As measured, unstrained Si (Fd-3m) has a volume of 20.02 Å³/atom (298 K, diffraction). GGA-PBEsol predicts that Si-II ([110] axis strained uniaxially by +2.4%) has a cell volume per atom of 15.2 Å3/atom.

GFN1-xTB (tight binding) gives tetragonal SnSi$_2$Ge$_3$ [I$\bar{4}$m2, tetragonal] a cell volume per atom of 24.5 Å3/atom.

LDA predicts that rhombohedral Hf$_5$CN$_4$ [R$\bar{3}$m, rhombohedral] (-0.75% biaxial strain parallel to (0001)) has a cell volume per atom of 11.2 Å3/atom.

PET-OMAD-S (machine-learned potential) predicts that monoclinic TiSi$_2$O$_6$ [C2, monoclinic] has a cell volume per atom of 14.8 Å3/atom.